Calculated properties

Task: estimate the HSE06 result for Al2B3N5 (Imm2) (at 6 GPa).
Answer: calculated band gap 4.47 eV

Q: What does SCAN0 give for LaInS2 (R3m)?
A: The calculated band gap is 2.94 eV.

Task: estimate the HSE06 result for MgZn2O3 (Imm2).
Answer: calculated band gap 3.19 eV
In the lab, MgZn2O3 (alloy, P63mc) shows a band gap of 3.99 eV (film, optical transmission).

Task: estimate the RS-DDH result for Ca5SeS3Te (Cm) (using the Sr5SeS3Te cell parameters).
Answer: calculated band gap 3.75 eV

Q: What does HSE06 give for Cs2Ac2Se3S (Pm)?
A: The calculated band gap is 3.25 eV.

Task: estimate the HSE06 result for AgSbSe (Pmn2_1).
Answer: calculated band gap 0.00 eV

Task: estimate the HSE06 result for ScInAl2N4 (P-4m2) (+2.4% biaxial strain in the (001) plane, other dimensions held).
Answer: calculated band gap 2.91 eV

Task: estimate the HSE06 result for Mg5CdIr4Ag2 (I4/mmm).
Answer: calculated band gap 0.00 eV